DFT results

Within LDA, ordered ZnS0.5Se0.5 (P3m1) ((0001) biaxial strain, ε = +1.5%) is found to have a computed min. direct gap of 1.476 eV.
Within GW (G0W0@PBEsol), ScTaPd2Ge2 (R3m) is found to have a computed min. direct gap of 1.552 eV.
Within PBEsol, TiSi2O6 (C222) (-0.75% biaxial strain in the (100) plane) is found to have a computed min. direct gap of 4.351 eV.
Within SCAN, PbSnI6 (R3) (uniaxially strained by -2.4% along [11-20], zero transverse strain) is found to have a computed min. direct gap of 0.945 eV.
Within HSE06, high quartz (silicon(IV) oxide) (uniaxial strain ε = -0.75% along [1-100]) is found to have a computed min. direct gap of 7.693 eV. Measurements on unstrained SiO2 (P42/mnm) find an optical gap of 8.75 eV (single crystal, 290 K, optical absorption threshold).
TlAlF4 (P4/mmm) (+3% uniaxial strain along [001], other dimensions held) was studied in HSE06@PBE, where its computed min. direct gap equals 5.481 eV.
zinc-blende AlAs (F-43m) was studied in LAK, where its computed min. direct gap equals 2.871 eV. Experiment gives AlAs (F-43m) a smallest direct gap of 3.14 eV (zincblende, 300 K, transmission).
PbZnO2 (P3m1) (at 0.5 GPa) was studied in HSE06@PBE, where its computed min. direct gap equals 2.417 eV.
MgZn2O3 (P3m1) (P3m1-ordered, unlike-pair fraction 33%) was studied in HSE06@PBE, where its computed min. direct gap equals 2.969 eV. Experiment gives MgZn2O3 (alloy, P63mc) a band gap of 3.99 eV (film, optical transmission).
A sheet of ZrTiS6 was studied in HSE06, where its computed min. direct gap equals 1.518 eV.
Within HSE06@PBE, disodium peroxide (NaO) (Immm) ((010) biaxial strain, ε = -1.2%) is found to have a computed min. direct gap of 4.071 eV.
Within vdW-DF-C09, a two-dimensional structure of ZrSSe (+0.8% equibiaxial in-plane strain) is found to have a computed min. direct gap of 1.212 eV.
barium zirconium oxide (BaZrO3) (I4/mcm) was studied in HSE06@PBE, where its computed min. direct gap equals 5.111 eV. In the lab, BaZrO3 (cubic perovskite, Pm-3m) shows a smallest direct gap of 4.86 eV (UV-visible transmittance).
Within HSE06@PBE, a two-dimensional structure of Hf2ZrS2Se4 (uniaxially strained in-plane by +2.25%, normal to a shortest lattice vector, remaining dimensions unchanged) is found to have a computed min. direct gap of 2.406 eV.
Within r2SCAN, hexagonal Li3P (P63/mmc) is found to have a computed min. direct gap of 2.563 eV.
Within PBE+rVV10L, WSSe (Pm) ((001) biaxial strain, ε = -1.2%) is found to have a computed min. direct gap of 1.072 eV. Experiment gives WSSe (alloy, P63/mmc) an optical gap of 1.77 eV (1 layer, micro-photoluminescence peak).